Computed values

Formula  Space group  Functional  V/N [Å3/atom]  lab value
Pb4Lu2O7  P21  DFT-r2SCAN  18.7  -
3R-tungsten(IV) sulfide  -  r2SCAN+D4  18.2  volume 17.74 Å³/atom (diffraction)